First-principles data

DFT (r2SCAN) gives Hg<sub>4</sub>PbS<sub>2</sub>Se<sub>3</sub> in Imm2 a calculated direct band gap of 0.261 eV.

HSEsol gives Rh<sub>3</sub>Te<sub>2</sub> in R32 an electronic DOS in a window of about ±0.2 eV centered on the Fermi energy of 0.444 states/eV per atom.

DFT (LDA) gives BaTiO<sub>3</sub> (barium metatitanate) in P2<sub>1</sub>/m a harmonic average of the effective mass of holes over crystal directions of 1.740 m_0.

DFT (PBEsol) gives MgFeRh4Al2 in P4/mmm (remark: without LO-TO splitting) an ω<sub>max</sub>(Γ) of 384 1/cm.

hybrid DFT (HSE06) predicts that Ti2Mn3Au in P63/mmc has a mean atomic volume of 13.6 Å^3/atom.

DFT (r2SCAN) predicts that Rh3Zn2Sb in P-3m1 has an a of 4.347 Å, a unit-cell edge length c of 5.329 Å, a density ρ of 10.68 g cm⁻³, a mean nearest-neighbour distance of 2.594 Å, a smallest first-neighbour distance of antimony of 2.648 Å and a first-shell Sb bond distance (max.) of 2.665 Å.

SevenNet-0 (machine-learned potential) predicts that CuLa<sub>3</sub>PbS<sub>7</sub> in P6<sub>3</sub> (remark: without LO-TO splitting) has an ω<sub>max</sub>(Γ) of 304 1/cm.

DFT (PBEsol) predicts that Co<sub>3</sub>Ni<sub>2</sub>RuSi<sub>4</sub> in Pmm2 has a calculated band gap of 0.00 eV.

PET-OMat-S (machine-learned potential) gives Ni3Co4Ga in P4/mmm a lowest Γ-point phonon frequency excluding acoustic modes (imaginary reported as negative) of 125.1 1/cm.

DFT (LDA) gives HfNi4S4 in I-42m an electronic DOS in a window of about ±0.2 eV centered on the Fermi energy of 0.846 states/eV per atom.

DFT (r2SCAN) predicts that Ba<sub>6</sub>Ni<sub>5</sub>O<sub>15</sub> in R32 has a net magnetization of 0.08 Bohr magnetons per atom.

LAK gives AlGeLiO<sub>6</sub>Si in P2 (under biaxial strain of +1% in the (010) plane) (remark: doubtful: the cell isn't fully relaxed) a m<sub>e</sub>* of 0.51 m_0.

DFT (PBEsol) gives Ti3NbC2N2 in R3m (-4.5% uniaxial strain along [11-20]) a calculated band gap of 0.00 eV.

rSCAN gives C<sub>6</sub>CoCs<sub>2</sub>N<sub>6</sub>Na in Fm-3m a mean atomic volume of 19.9 Å^3/atom.

r2SCAN+SOC predicts that C<sub>3</sub>NNb<sub>2</sub>V<sub>2</sub> in R-3m has an electronic DOS in a window of about ±0.2 eV centered on the Fermi energy of 0.383 states/eV per atom.

hybrid DFT (HSE06) predicts that Ni<sub>6</sub>Pd<sub>3</sub>Pt in Pm (ordering with Pm symmetry, 54% of pairs unlike) has a calculated band gap of 0.00 eV.

DFT (r2SCAN) gives GeTaV in P-62m an electronic DOS in a window of about ±0.2 eV centered on the Fermi energy of 0.234 states/eV per atom, a spin polarization near E<sub>F</sub> of -26.17 % and a largest local magnetic moment (spin contribution) of 1.342 μB.

DFT (PBEsol) predicts that CoFeNiPd in P2/m has a mean atomic volume of 11.9 Å^3/atom.

Stillinger-Weber (force field) predicts that ordered Cd<sub>0.2</sub>Zn<sub>0.8</sub>Se<sub>0.6</sub>Te<sub>0.4</sub> in Cm (under biaxial strain of -0.8% in the (001) plane) has a mean atomic volume of 25.7 Å^3/atom.

hybrid DFT (HSE06) gives Ca<sub>6</sub>Si<sub>5</sub>SnSr<sub>6</sub> in P-6 (under biaxial strain of +1.5% in the (0001) plane) a calculated band gap of 0.31 eV.

rVV10 gives Ge<sub>5</sub>PbSe<sub>8</sub> in C2/m an E<sub>form</sub> of -0.21 eV per atom.

In experiments on InN (P63mc), the volume is 15.39 Å³/atom (diffraction). hybrid DFT (HSE06) predicts that InN in P42/mnm has a mean atomic volume of 16.2 Å^3/atom.

As measured, YS (Fm-3m) has a volume of 20.65 Å³/atom (diffraction). r2SCAN+SOC predicts that rocksalt yttrium monosulphide in Fm-3m has a mean atomic volume of 21.1 Å^3/atom.

hybrid DFT (HSE06) gives Ca<sub>2</sub>Ir<sub>4</sub>Sn<sub>3</sub>Zn in P-4m2 a mean atomic volume of 20.5 Å^3/atom.